DFT results

| Compound | Space group | Case | Functional | Remark | Computed band gap Eg [eV] | experimental value |
|---|---|---|---|---|---|---|
| InYAl₂N₄ | P4̄2m, No. 111 | under biaxial strain of +1.5% in the (110) plane | HSE06@PBE | - | 2.29 | - |
| wurtzite AlP | P63mc | -3.6% biaxial strain in the (11-20) plane, other dimensions held | GW (G0W0 from LDA) | - | 2.29 | unstrained AlP (zincblende, F-43m): band gap 2.42 eV (300 K, indirect) |
| Cd₃HgS₃Se | Pm, No. 6 | - | PBE | - | 0.43 | - |
| TaWMoP₃ | Cm, No. 8 | -3% equibiaxial strain in (100), other strain components zero | LDA | - | 0.00 | - |
| TaNb3AsP3 | Pmm2 | +1.5% uniaxial strain along [100] | PBEsol | - | 0.00 | - |
| dhcp Pd | P63/mmc | started as P63/mmc | PW91 | - | 0.00 | Pd (phase not stated): band gap 0 eV (a metal, no gap) |
| Hf3TiO8 | P4/mmm | on the lattice of Hf3ZrO8 | rev-vdW-DF2 | - | 1.30 | - |
| SrSc₂ZrO₆ | P4/mmm, No. 123 | - | TPSS | - | 1.52 | - |
| RuCoNi₂Si₈ | Cm, No. 8 | - | PBE | - | 0.00 | - |
| GaAlO₃ | R3̄c, No. 167 | - | HSE06@PBE | - | 4.76 | GaAlO3 (alloy, R-3c): band gap 6.45 eV (film, XPS energy-loss onset) |
| LiInO₂ | I4₁/amd, No. 141 | under biaxial strain of +3.6% in the (001) plane | LDA | - | 1.94 | LiInO2 (I41/amd): optical gap 4.0 eV (from a Tauc plot, at an unstated temperature, by diffuse reflectance, on a powder) |
| HfNiGe₂ | Pmn2₁, No. 31 | uniaxially strained by -1.2% along [001] | PBE | - | 0.00 | - |
| rutile GeO₂ | - | under 16 GPa pressure | GLLB-SC | - | 4.70 | GeO2 (rutile, P42/mnm) at ambient pressure: optical gap 5.35 eV (direct-allowed transition) |
| Mo₄SSe₆Te | Pm, No. 6 | - | HSE06@PBE | - | 1.03 | - |
| Pt₃PdSi₂ | Amm2, No. 38 | under biaxial strain of +2% in the (010) plane | PBEsol | - | 0.00 | - |
| FeLa₂BiO₆ | R3̄, No. 148 | uniaxially strained by +1.6% along [11̄00] | PBE+U | - | 1.42 | - |
| HfSiC2 | Cm | - | HSE03 | doubtful: the k-points may have missed a band edge, or a crossing of bands | 1.28 | - |
| Ru₂AsS | Pmm2, No. 25 | - | PBEsol | - | 0.00 | - |
| Ga₅AlN₆ | R3, No. 146 | - | PBEsol0 | - | 4.23 | - |
| MgCu₂N₂ | P3̄m1, No. 164 | - | PBE+D3 | - | 0.00 | - |
| YScInN3 | P3m1 | on the lattice of YScGaN3 | GW (G0W0 from PBEsol) | - | 2.01 | - |
| GaB₂Al₃P₆ | P31m, No. 157 | - | PBEsol+D3(BJ) | - | 0.83 | - |
| In₂PSb | P4̄m2, No. 115 | - | PBEsol+D3(BJ) | - | 0.00 | - |
| Ga₄P₃As | Cm, No. 8 | - | revPBE | - | 1.13 | GaP0.75As0.25 (alloy, F-43m): band gap 2.12 eV (300 K, indirect, single-crystal epitaxial film, optical measurement) |
| Ba₂ZrTiO₆ | P4/mmm, No. 123 | - | HSE06 | - | 3.26 | Ba2ZrTiO6 (alloy, Pm-3m): band gap 3.3 eV (diffuse reflectance) |
| MoO₃-II | - | - | SCAN | - | 2.03 | MoO3 (Pnma): band gap 2.9 eV |
| Sr₃Hf₂SnO₉ | P3̄m1, No. 164 | - | r2SCAN | - | 5.11 | - |
| Au₂GeS₃ | Cc, No. 9 | - | PBE0@PBE | - | 1.35 | - |
| Sc₃Al₂N₅ | C2/m, No. 12 | - | PBE | - | 0.68 | - |
| zinc-blende CdTe | F4̄3m, No. 216 | under biaxial strain of -3% in the (001) plane | GW (G0W0 from LDA) | - | 1.37 | unstrained CdTe (F-43m): band gap 1.45 eV (bulk) |
| zinc-blende GaAs | F-43m | - | r2SCAN | - | 0.95 | band gap 1.42 eV (zincblende, 298 K) |
| Pd₂Cu₃ | P4/mmm, No. 123 | - | LDA | - | 0.00 | - |